First-principles data

rVV10 predicts that ordered Sn₀.₅Si₀.₅STe [P2₁, no. 4] has an electron effective mass m* of 0.89 mₑ. DD-RSH-CAM predicts that ordered Sc₀.₂₅In₀.₅Ga₀.₂₅N [C2/m, no. 12] (+1.5% isotropic strain within the (010) plane) has a calculated smallest valence-to-conduction band gap at the same k-point of 2.097 eV. HISS gives LaPt4Zn [F-43m] a density of states N(E) averaged over approximately EF ± 0.2 eV of 0.276 states/eV per atom. DFT-HSE06 gives BaScNi₂Si₂ [P4mm, no. 99] (remark: without LO-TO splitting) a maximum zone-center phonon frequency (no LO-TO splitting) of 328 cm-1. DFT-HSE06 gives SrMn₂C₂ [I4/mmm, no. 139] a density of states N(E) averaged over approximately EF ± 0.2 eV of 0.197 states/eV per atom, a spin polarization ratio near the Fermi energy of -36.16 %, a GH of 61.13 GPa, a modulus of elasticity (Hill average) of 156.2 GPa, an elastic modulus C11 of 286.0 GPa and an elastic modulus C12 of 72.88 GPa. DFT-HSE06 predicts that hcp Ir [P6₃/mmc, no. 194] (+1.2% isotropic strain within the (112̄0) plane) has a lowest ω_opt(Γ) (< 0 if imaginary) of 116.7 cm-1. DFT (LDA) gives HfAg₂ [P4/nmm, no. 129] an elastic modulus C44 of 85.99 GPa, a νH of 0.360, a polycrystalline longitudinal sound velocity of 4.045 km/s, a vt (polycrystal) of 1.890 km/s and a ΘD (elastic) of 243.8 K. PBEsol+D3(BJ) gives ordered BiTeI₀.₇₅Cl₀.₂₅ [Cm, no. 8] (remark: doubtful: it includes the strain energy of another functional's geometry) a formation energy of -0.5 eV/atom. r2SCAN+SOC predicts that HfPdIn₂ [P4/mmm, no. 123] has a cell volume per atom of 19 A^3/atom. DFT-HSE06 predicts that CuPS₃ [P4₂/mnm, no. 136] (pressurized to 4 GPa) has a calculated band gap of 2.2 eV. As measured, CuPS3 (P42/mnm) at ambient pressure has a band gap of 2.2 eV (298 K, UV-vis diffuse reflectance). SevenNet-l3i5 (machine-learned potential) gives Au6In [P4/mmm] a formation energy of 0.0 eV/atom. DFT-PBEsol predicts that HgP₂ [I4₁22, no. 98] has a bulk elastic modulus of 53 GPa. DFT-HSE06 predicts that CdIn2SiO6 [R3] (on the lattice of ZnIn2SiO6) has a calculated smallest valence-to-conduction band gap at the same k-point of 3.789 eV. rVV10 predicts that SnGe2S5Te [P1] has a bulk elastic modulus of 37 GPa. HSE12 predicts that CaPd₇ [Fm3̄m, no. 225] has a lowest ω_opt(Γ) (< 0 if imaginary) of 97.27 cm-1. PET-OMat-S (machine-learned potential) gives ordered Cs₂MgSn₀.₅Si₀.₅ [Amm2, no. 38] a GH of 4.39 GPa, a modulus of elasticity (Hill average) of 11.57 GPa, a νH of 0.318, a polycrystalline longitudinal sound velocity of 2.233 km/s, a vt (polycrystal) of 1.155 km/s and a ΘD (elastic) of 107.5 K. CHGNet 0.3.0 (machine-learned potential) predicts that YLuV₂O₈ [I4̄m2, no. 119] has an elastic modulus C44 of 29.72 GPa, a νH of 0.359, a polycrystalline longitudinal sound velocity of 5.837 km/s, a vt (polycrystal) of 2.738 km/s and a ΘD (elastic) of 385.7 K. DFT-HSE06 predicts that ordered Ag₅Si₀.₅Ge₀.₅ [Imm2, no. 44] has a formation energy of 0.1 eV/atom. DFT-PBEsol predicts that ordered Mg₀.₂₅Hg₀.₅Zn₀.₂₅Te₀.₅S₀.₅ [Fmm2, no. 42] has a bulk elastic modulus of 50 GPa. DFT-r2SCAN gives B2 RuGa a density of states N(E) averaged over approximately EF ± 0.4 eV of 0.807 states/eV per atom, a GH of 104.4 GPa, a modulus of elasticity (Hill average) of 271.7 GPa, an elastic modulus C11 of 334.6 GPa, an elastic modulus C12 of 174.3 GPa and an elastic modulus C44 of 124.7 GPa. DFT-r2SCAN predicts that HfTi₂C [Cmmm, no. 65] has a density of states N(E) averaged over approximately EF ± 0.2 eV of 0.714 states/eV per atom, an average Fermi velocity of 3.069 10⁵ m/s, a GH of 75.93 GPa, a modulus of elasticity (Hill average) of 193.1 GPa, a νH of 0.271 and a polycrystalline longitudinal sound velocity of 5.637 km/s. r2SCAN-L gives BaAg₂InSn [Imm2, no. 44] (remark: doubtful: it includes the strain energy of another functional's geometry) a formation energy of -0.3 eV/atom. DFT-HSE06 gives La2AuAg3 [Pmm2] (at 1 GPa) a calculated band gap of 0.0 eV. DFT-r2SCAN gives Ag2HgGeS2TeSe [P1] (remark: without LO-TO splitting) a maximum zone-center phonon frequency (no LO-TO splitting) of 361 cm-1.